Calculated properties

Compound & Symmetry & Case & Theory & Remark & Result & experiment \\
\hline
palladium & - & - & PBE & - & volume 15.3 Å³ per atom & volume = 14.71 Å³/atom (diffraction) \\
tetragonal Ba$_2$O$_6$PbSn & P4/mmm, tetragonal & - & LDA & doubtful & density of states within about 0.2 eV of the Fermi level 0.057 states/eV per atom & - \\
orthorhombic CoMn & Amm2, orthorhombic & - & LDA & - & volume 9.7 Å³ per atom & - \\
rhombohedral BCNbV & R3m, rhombohedral & uniaxial [0001] strain of +3%, laterally clamped & PET-MAD-S 1.6 (machine-learned potential) & - & energy relative to the unstrained cell 13.95 meV/atom; uniaxial stress, positive in tension 13.71 GPa & - \\
B1 calcium monosulfide & - & P = 1 GPa & GLLB-SC & - & calculated band gap 4.65 eV & CaS (Fm-3m) at ambient pressure: band gap = 4.4 eV \\
trigonal N$_6$Nb$_3$Ta$_2$V & P3m1, trigonal & P3m1 ordered phase, 0% dissimilar pairs & PBEsol & - & volume 10.3 Å³ per atom & - \\
orthorhombic zirconium cobalt trihydride & Cmcm, orthorhombic & -1.5% isotropic strain within the (001) plane & PBE & - & lattice constant a 3.483 Å; lattice constant b 10.22 Å; lattice constant c 4.376 Å; density 6.532 g/cm³; mean distance to the nearest neighbour 1.742 Å; shortest distance from Zr to its first shell of neighbours 2.116 Å & ZrCoH3 (Cmcm): a = 3.527, b = 10.463, c = 4.343 Å (powder, 298 K, diffraction, on the paper's own axes); unstrained ZrCoH3 (Cmcm): density = 6.5 g/cm³ \\
Mo3ReS8 & Imm2 & at 3 gigapascals & GFN1-xTB (tight binding) & doubtful: it relaxed to a cell whose proportions differ from the given one's by over 8% & volume 16.8 Å³ per atom & - \\
orthorhombic BaO$_6$PbSn$_2$ & Amm2, orthorhombic & +1% isotropic strain within the (001) plane & r2SCAN & - & lowest optical phonon at the zone centre (negative if imaginary) -35.04 cm⁻¹ & - \\
monoclinic AlGa$_2$N$_6$Sc$_3$ & Cm, monoclinic & P = 16 GPa & PET-OMat-S (machine-learned potential) & - & volume 11.3 Å³ per atom & - \\
tetragonal Hf$_2$S$_8$TiZr & P$\bar{4}$2m, tetragonal & P = 5 GPa & HSEsol & - & calculated band gap 1.35 eV & - \\
tetragonal O$_4$Pb$_3$Sn & I4mm, tetragonal & -1.2% isotropic strain within the (001) plane & rev-vdW-DF2 & - & electron effective mass 0.33 electron masses & - \\
GeO & P4/nmm & at 1 GPa & r2SCAN+rVV10 & - & volume 13.3 Å³ per atom & - \\
monoclinic GeIr$_2$Pt$_2$Si$_3$ & Pm, monoclinic & -1% isotropic strain within the (001) plane & PET-OMat-S (machine-learned potential) & - & energy relative to the unstrained cell 2.727 meV/atom; mean in-plane stress, positive in tension -2.911 GPa & - \\
monoclinic Al$_2$AuBi$_2$ & C2/c, monoclinic & uniaxial [001] strain of +1%, laterally clamped & MACE-MPA-0 (machine-learned potential) & - & energy relative to the unstrained cell 0.536 meV/atom; uniaxial stress, positive in tension 0.690 GPa & - \\
Ni3Zn5O8 & P3m1 & - & r2SCAN & - & magnetic moment 0.38 μB per atom & - \\
trigonal AlInNSb & P3m1, trigonal & uniaxial strain ε = -1% along [0001] & PBE & - & lowest optical phonon at the zone centre (negative if imaginary) 60.21 cm⁻¹ & - \\
Ti3VO8 & C2/m & - & SevenNet-l3i5 (machine-learned potential) & - & volume 10.6 Å³ per atom & - \\
orthorhombic O$_5$TaW & Amm2, orthorhombic & - & r2SCAN & - & density of states within about 0.2 eV of the Fermi level 0.408 states/eV per atom & - \\
In2GaAlS6 & P-6m2, #187 & - & r2SCAN & - & hole mass (harmonic mean over directions) 1.032 m_e & - \\
monoclinic In$_2$N$_7$Sc$_4$Y & Cm, monoclinic & - & MACE-MPA-0+D3(BJ) (machine-learned potential) & - & formation energy -1.41 eV per atom & - \\
tetragonal cobalt disilicide & I4/mmm, tetragonal & P = 4 GPa & PBEsol & - & density 5.559 g/cm³; mean distance to the nearest neighbour 2.309 Å; shortest distance from Co to another atom 2.331 Å & CoSi2 (cubic, Fm-3m) at ambient pressure: density = 5 g/cm³ \\
monoclinic AlMnO$_6$Sr$_3$ & C2/c, monoclinic & - & PBE+U & - & magnetic moment 0.36 μB per atom & - \\
monoclinic BiSbTe$_3$ & Cm, monoclinic & - & PBE+D3 & - & formation energy -0.13 eV per atom & - \\
tetragonal Co$_3$FeMnNi$_3$ & P$\bar{4}$m2, tetragonal & +2.4% isotropic strain within the (001) plane & LDA & - & density of states within about 0.2 eV of the Fermi level 1.235 states/eV per atom; spin polarisation near the Fermi level 12.51 %; largest spin moment on one atom 2.464 μB & - \\
monoclinic ordered GaP$_{0.5}$As$_{0.5}$ & Pm, monoclinic & +2.4% (010) biaxial strain, out-of-plane dimension fixed & GLLB-SC & - & electron effective mass 0.08 electron masses & - \\
rhombohedral Al$_2$BiP & R3m, rhombohedral & - & PBEsol & doubtful & calculated band gap 0.00 eV & - \\
tetragonal ordered Sn$_{0.5}$Si$_{0.5}$O$_2$ & I4$_1$md, tetragonal & +1.2% isotropic strain within the (001) plane & PBEsol & - & hole mass (harmonic mean over directions) 1.429 m_e; energy relative to the unstrained cell 2.568 meV/atom; mean in-plane stress, positive in tension 3.761 GPa & - \\
Ru2Ni & P4/nmm & - & LDA & - & density of states within about 0.2 eV of the Fermi level 1.205 states/eV per atom & - \\
tetragonal HfO$_6$Pb$_2$Ti & P4/mmm, tetragonal & - & PBE & without LO-TO splitting & highest zone-center phonon 715 cm⁻¹ & - \\
rhombohedral Al$_2$BaHfO$_6$ & R32, rhombohedral & - & r2SCAN & - & electron effective mass 0.60 electron masses & - \\
GdIrSn & Pnma & - & PBE+U & - & lattice constant a 7.101 Å; lattice constant b 4.589 Å; lattice constant c 8.092 Å & - \\